Computed values

| formula | symmetry | system | functional | remark | result | experiment |
|---|---|---|---|---|---|---|
| δ-MoN | P63mc | +1.5% uniaxial strain along [0001] | MACE-MPA-0 (machine-learned potential) | doubtful | volume 10.0 A^3/atom | unstrained MoN (P63mc): volume 10.01 Å³/atom (diffraction) |
| hexagonal NaZnSn | P6₃/mmc | - | SevenNet-0 (machine-learned potential) | doubtful: it relaxed to a cell whose proportions differ from the given one's by over 8% | K0 29 GPa | - |
| trigonal WMoS₂Se₂ | P3̄m1 | - | GFN1-xTB (tight binding) | doubtful: it relaxed to a cell whose proportions differ from the given one's by over 8% | electron effective mass 0.99 m_0 | - |
| hexagonal ordered W₀.₅Mo₀.₅S₂ | P6̄m2 | +3% equibiaxial strain in (0001) | GFN1-xTB (tight binding) | doubtful: it relaxed to a cell whose proportions differ from the given one's by over 8% | strain energy 19.63 meV/atom; mean in-plane stress σ∥ (positive = tensile) 5.788 GPa | - |
| TaMnCoAl | F-43m | +0.75% uniaxial strain along [110] | MACE-MPA-0 (machine-learned potential) | - | strain energy 0.619 meV/atom; stress along the uniaxial loading direction (positive for tension) 2.026 GPa | - |
| LaOBiS₂ | - | atomically thin sheet, in-plane εxx = εyy = -1.6% | revPBE+D3(BJ) | - | E_vac − E_CBM 4.11 eV | - |
| tetragonal NaMgSb | P4/nmm | -1.2% equibiaxial strain in (001) | SevenNet-l3i5 (machine-learned potential) | - | lowest zone-center optical phonon frequency (negative if imaginary) 66.00 1/cm | - |
| cubic CsPbCl₃ | - | - | PBEsol | - | volume 35.5 A^3/atom | volume 35.22 Å³/atom (diffraction) |
| orthorhombic CdCoO₂ | Pmmm | fixed CdMnO₂ cell | PBE | - | magnetization M 0.00 Bohr magnetons per atom | - |
| rhombohedral HfFe₃ | R3̄m | - | r2SCAN | - | crystal density 10.18 g/cm3; average nearest-neighbor distance 2.522 Å; ⟨dNN⟩ (Fe site, 12-fold coordination) 2.704 Å | - |
| rhombohedral YGaO₃ | R32 | R32 ordering, 71% unlike pairs | RPBE | - | calculated Eg 3.37 eV | - |
| monoclinic TiNbMo₄ | P2/m | under an applied pressure of 6 GPa | r2SCAN | - | lattice parameter along the a axis 2.776 Å; b-axis lattice constant 4.417 Å; lattice constant c 7.644 Å; crystal density 9.293 g/cm3; average nearest-neighbor distance 2.685 Å; shortest bond length from Ti to its first coordination sphere 2.699 Å | - |
| orthorhombic ordered W₀.₅Mo₀.₅O₃ | Cmm2 | optimized from Cmm2 structure 2 | PBE | - | volume 14.4 A^3/atom | - |
| Au2In5 | I4/mmm | at 8 GPa | PBE | - | volume 21.3 A^3/atom | - |
| rhombohedral Co₃PtSi₄ | R3 | under uniaxial strain of +1% in the [0001] direction | PBE | - | mean lateral strain ε_lat -0.322 % | - |
| VN | Fm-3m | on the lattice of NbN | LDA | - | average DOS within approximately ±0.2 eV of the Fermi level 1.283 states/eV per atom; DOS spin polarization near EF 47.07 %; largest on-site spin moment 0.878 Bohr magnetons | - |
| monoclinic InSe | - | - | PBE+D3(BJ) | - | calculated smallest valence-to-conduction band gap at the same k-point 1.074 eV | InSe (layered): smallest direct gap 1.42 eV (optical) |
| shcherbinaite (V₂O₅) | - | +0.5% equibiaxial strain in (100) | PBEsol | - | electron effective mass 2.71 m_0 | - |
| orthorhombic Mo₃TiSe₈ | Pmm2 | - | GFN1-xTB (tight binding) | - | average DOS within approximately ±0.4 eV of the Fermi level 0.455 states/eV per atom | - |
| CuPt-ordered InAlP2 | R3m | - | GW (G0W0 from PBEsol) | - | calculated Eg 2.04 eV | Al0.5In0.5P (alloy, F-43m): smallest direct gap 2.69 eV (film, 5 K) |
| rhombohedral AuAl | R3̄m | - | r2SCAN | - | volume 16.8 A^3/atom | - |
| rhombohedral InAlO₃ | R3c | +1.5% equibiaxial strain in (0001) | PBE | - | out-of-plane strain ε⊥ for the (0001) orientation -0.987 % | - |
| cubic ordered Cd₀.₇₅Hg₀.₂₅Te | P4̄3m | +2% equibiaxial strain in (001) | LDA | - | crystal density 6.472 g/cm3; average nearest-neighbor distance 2.795 Å; shortest bond length from Te to its first coordination sphere 2.793 Å; longest Te–neighbour distance in the first coordination sphere 2.807 Å; out-of-plane strain ε⊥ for the (001) orientation -2.816 % | - |
| monoclinic BaNaAgSnSe₄ | C2 | under an applied pressure of 2 GPa | PBE | without LO-TO splitting | highest-frequency Γ mode without LO–TO splitting 231 1/cm | - |